[vdW-DF-cx] RbVBr₆ (F4̄3m), uniaxially strained by +1.5% along [001]: volume = 31.5 Å³ per atom
[r2SCAN meta-GGA] Cr₄Zn₂CS (P3̄m1) (remark: not the ground state; doubtful: it relaxed to a cell whose proportions differ from the given one's by over 8%): volume = 13.2 Å³ per atom
[PET-OMat-S (machine-learned potential)] Cd₂LuPt (Cmcm): volume = 21.7 Å³ per atom
[BEEF-vdW] Ge₄Zn₂O₄Br₃Cl (P1), external pressure of 8 GPa: volume = 16.7 Å³ per atom
[rigid-ion Morse (force field)] BaSr₃Zr₄O₁₂ (Amm2): volume = 14.3 Å³ per atom
[MEAM (force field)] TiNi₃ (R3̄m): volume = 12.0 Å³ per atom; vs measured: TiNi3 (P63/mmc): volume 11.67 Å³/atom (diffraction)
[DFT-LDA] C₂₈H₂₀F₄N₆ (P2₁/m): volume = 9.4 Å³ per atom; vs measured: volume 10.27 Å³/atom (150 K, diffraction)
[MEAM (force field)] CrCo2 (Cm), at 4 GPa: volume = 11.0 Å³ per atom
[DFT (PBEsol)] Mn₆GaGe (P4/mmm): volume = 12.0 Å³ per atom
[r2SCAN meta-GGA] Ti₅Ag₃Ga₂ (P3m1): volume = 16.9 Å³ per atom
[DFT (PBEsol)] KBe₂BO₃Br₂ (R32): volume = 17.7 Å³ per atom
[r2SCAN meta-GGA] Ba₂Al₃GaO₈ (P3): volume = 15.1 Å³ per atom
[r2SCAN meta-GGA] Ru₄CuGa₅ (P4/mmm): volume = 13.4 Å³ per atom
[r2SCAN meta-GGA] AgCuO (P2₁/m): volume = 15.2 Å³ per atom
[DFT-LDA] Y₂HfIr₃ (P4/mmm): volume = 18.2 Å³ per atom
[MACE-MPA-0 (machine-learned potential)] Ta₅Cr₂ (C2/m): volume = 16.3 Å³ per atom